First-principles data

When AsSe (amorphous) is measured, the optical gap is 1.55 eV (298 K, photon energy where absorption coefficient is about 8 cm-1, optical transmission).
Q: What does rev-vdW-DF2 give for AsSe [P2_1/c, no. 14]?
A: The theoretical band gap is 0.80 eV.

Measurements on C10H4N4S4 (P21/c) at ambient pressure find an optical gap of 2.61 eV (powder, diffuse reflectance).
Task: estimate the LDA result for C10H4N4S4 [P2_1/c, no. 14] (external pressure of 2 GPa).
Answer: theoretical band gap 1.62 eV

Task: estimate the HSE06+D3 result for W2MoSe6 [P-6m2] (at 1 GPa).
Answer: theoretical band gap 1.47 eV

Q: What does LAK give for ordered Hf0.2Zr0.8N [I4/mmm, no. 139] (+1.2% (001) biaxial strain)?
A: The theoretical band gap is 0.00 eV.

Measurements on unstrained Cu2ZnSiS4 (wurtz-stannite, Pmn21) find a band gap of 3.1 eV (indirect, E parallel to c, extrapolated to 0 K).
Q: What does HSE06 give for wurtz-kesterite Cu2ZnSiS4 (-4.5% (001) biaxial strain)?
A: The theoretical band gap is 2.97 eV.

Q: What does HSE06+D3(BJ) give for 1T-TaS2 [P-3m1] (-2.25% uniaxial strain along [11-20])?
A: The theoretical band gap is 0.00 eV.

Q: What does HSE06 give for Pt2NiSi3 [R3m, no. 160] (-3% biaxial (11-20) strain at constant perpendicular cell length)?
A: The theoretical band gap is 0.00 eV.

In experiments on unstrained SnS (alpha-SnS, orthorhombic Pnma), the band gap is 1.05 eV.
Task: estimate the evGW@r2SCAN result for β-SnS [Cmcm, no. 63] (+2% (010) biaxial strain).
Answer: theoretical band gap 1.28 eV

Task: estimate the GW (G₀W₀@PBE) result for InAl3P3Sb [Pmm2, no. 25].
Answer: theoretical band gap 1.50 eV

Task: estimate the LDA result for L10 PdHg.
Answer: theoretical band gap 0.00 eV

Task: estimate the HSE06 result for SrNbPO2 [P4/mmm, no. 123].
Answer: theoretical band gap 0.00 eV

Task: estimate the HSE06 result for K4AuI2Cl [Cmmm].
Answer: theoretical band gap 3.56 eV